Task: estimate the r²SCAN result for NaCl-type scandium monosulfide (at 2 GPa).
Answer: volume 17.3 Å³/atom
In the lab, ScS (Fm-3m) at ambient pressure shows a volume of 17.23 Å³/atom (diffraction).

Q: What does PET-MAD-S 1.6 (machine-learned potential) give for Pt [Fm-3m]?
A: The volume is 15.4 Å³/atom.
In experiments on Pt (Fm-3m), the volume is 15.08 Å³/atom (diffraction).

Task: estimate the r²SCAN result for NbTaN₂ [#164].
Answer: volume 10.8 Å³/atom

Task: estimate the PBEsol result for Ca₂SeS [#123].
Answer: volume 23.9 Å³/atom